1. tetragonal Al<sub>6</sub>Cu<sub>2</sub>Ru (space group #139): PET-OMAD-S (machine-learned potential) formation energy -0.20 eV per atom
2. tetragonal SnZrSr<sub>2</sub>O<sub>6</sub> (space group #124): DFT (PBE) atomic volume 14.0 Å^3/atom
3. cubic NiN (space group #216): DFT (PBE) atomic volume 10.1 Å^3/atom
4. SnPb2Si3Ge6 (space group P31m), -0.8% biaxial strain in the (0001) plane: DFT (r2SCAN) unit cell dimension a 7.133 Å, lattice parameter c 6.922 Å, density 5.733 g/cm3, average nearest-neighbour interatomic distance 2.508 Å, minimum first-shell coordination distance d<sub>min</sub> of Pb 2.636 Å, longest Pb–X distance (X = first-shell neighbor) 2.674 Å
5. trigonal Al<sub>3</sub>PAs<sub>2</sub> (space group #156), at a pressure of 1 GPa: r2SCAN+D3(BJ) computed minimum direct band gap 2.843 eV
6. Ge9Si (space group I-4m2), +2.4% biaxial strain in the (001) plane: GFN1-xTB (tight binding) computed band-gap energy 0.00 eV
7. rock-salt FeO, uniaxially strained by +1.5% along [111]: DFT (PBE) electronic DOS in a window of about ±0.2 eV centered on the Fermi energy 0.655 states/eV per atom, mean Fermi speed 2.970 10⁵ m/s, spin polarisation in the vicinity of the Fermi level -99.38 %, maximum local spin moment 3.736 μB, E(ε) − E(0) 0.705 meV atom⁻¹, uniaxial stress σ (positive in tension) 1.389 GPa [lab value: FeO (Fm-3m): ordered moment 4.03 μB (for Fe, for the composition Fe₀.₉₉O, at 8 K, by neutron diffraction, on a powder)]
8. trigonal GaInAsCl (space group #156): DFT (LDA) electronic DOS in a window of about ±0.2 eV centered on the Fermi energy 0.253 states/eV per atom
9. orthorhombic ZrHf<sub>3</sub>S<sub>8</sub> (space group #38): DFT (PBEsol) atomic volume 19.7 Å^3/atom
10. rhombohedral AgCoBr<sub>2</sub> (space group #160): DFT (PBEsol) computed band-gap energy 0.00 eV
11. monoclinic Sn<sub>3</sub>GeO<sub>8</sub> (space group #12), uniaxially strained by -4.5% along [100]: DFT (PBE) electron effective mass 0.18 m_e
12. SrMgTi2O6 (space group I4mm): SevenNet-0 (machine-learned potential) (remark: without LO-TO splitting) maximum zone-center phonon frequency (no LO-TO splitting) 825 cm⁻¹
13. spinel Ti<sub>2</sub>MnO<sub>4</sub>, uniaxially strained by +0.5% along [110]: TPSS electronic DOS in a window of about ±0.4 eV centered on the Fermi energy 0.499 states/eV per atom, spin polarisation in the vicinity of the Fermi level -48.66 %, maximum local spin moment 4.171 μB
14. GaAs, [111] axis strained by +2%, remaining dimensions unchanged: vdW-DF-cx minimum optical phonon frequency ω<sub>min</sub> at the Γ point (imaginary modes negative) 248.2 cm⁻¹
15. L11 PtCo (space group #166): DFT (PBE) atomic volume 13.6 Å^3/atom [lab value: PtCo (P4/mmm): volume 13.34 Å³/atom (diffraction)]
16. monoclinic Ni<sub>2</sub>PtCoSi<sub>4</sub> (space group #6), -2% biaxial strain parallel to (001): DFT (r2SCAN) unit cell dimension a 5.083 Å, unit-cell edge length b 3.316 Å, lattice parameter c 5.841 Å, density 8.160 g/cm3, average nearest-neighbour interatomic distance 2.275 Å, minimum first-shell coordination distance d<sub>min</sub> of Si 2.207 Å